Calculated properties

AgAlSSe (space group Cc, monoclinic) by PBE0@PBE -> calculated VBM–CBM gap 3.24 eV
potassium yttrium sulfide KYS2 (space group R-3m, rhombohedral) by HSE06 -> calculated VBM–CBM gap 3.36 eV [expt.: KYS2 (R-3m): band gap 4.01 eV (doped, band edge in photoluminescence excitation)]
magnesium zinc cadmium oxide Mg4ZnCdO6 (space group Cm, monoclinic) by LAK -> calculated VBM–CBM gap 2.96 eV
SiO2, (0001) surface slab, ~7 Å thick, outermost O replaced by S by LDA -> calculated VBM–CBM gap 2.63 eV
tin sulfide SnS2 (space group Fd-3m, cubic) by HSE06@PBE -> calculated VBM–CBM gap 2.02 eV [expt.: SnS2 (P-3m1): band gap 2.17 eV]
WSnTeSe3 (space group C2/m, monoclinic) by LDA -> calculated VBM–CBM gap 0.00 eV
HfPb2Si3N8 (space group C2, monoclinic) by PBEsol -> calculated VBM–CBM gap 0.16 eV
LuN (space group Fm-3m) by HSE06@PBE (remark: doubtful: a single step from semilocal orbitals may not be sound here) -> calculated VBM–CBM gap 0.98 eV [expt.: band gap 1.6 eV (rock-salt)]